Cd4SnS5 [Imm2] by BEEF-vdW → volume 28.2 Å³ per atom
GaAl3N4 [Pm] by DFT (r2SCAN) → volume 10.6 Å³ per atom
ScMo5 [C2/m] by r2SCAN+SOC → volume 16.2 Å³ per atom
Nb3WCN2 [Imm2] by DFT-PBEsol → volume 11.6 Å³ per atom
Sn3Si2Ge2C3 [Cm] by DFT-PBEsol → volume 16.9 Å³ per atom
Nb2Ge [P-62m] by DFT-PBEsol → volume 16.7 Å³ per atom
CsK2LiCl4 [Cmmm] by HISS+SOC → volume 29.5 Å³ per atom
Ta3TiVN5 [P3m1] by hybrid DFT (HSE06) → volume 10.0 Å³ per atom
BaMgOPo [P63mc] by hybrid DFT (HSE06) → volume 28.5 Å³ per atom
SnSi2Ge3 [P3m1] by PET-OMat-S (machine-learned potential) → volume 24.5 Å³ per atom
ordered ZnSe0.2Te0.8 [R3m] by DFT (r2SCAN) → volume 27.4 Å³ per atom
K2InGaH4 [Amm2] by PBEsol0 → volume 19.3 Å³ per atom
BeAl2SiN4 [I-42m] by DFT-PBEsol → volume 9.4 Å³ per atom
Rb2WOCl5 [I4mm], +1.5% uniaxial strain along [001] by r2SCAN+D3(BJ) → volume 26.2 Å³ per atom
ZrVRu2 [P4/mmm] by optB86b-vdW → volume 15.3 Å³ per atom
Sb2Se2Te [R-3m] by DFT (LDA) → volume 27.1 Å³ per atom [observed: Sb2Se2Te (R3m): volume 28.79 Å³/atom (diffraction)]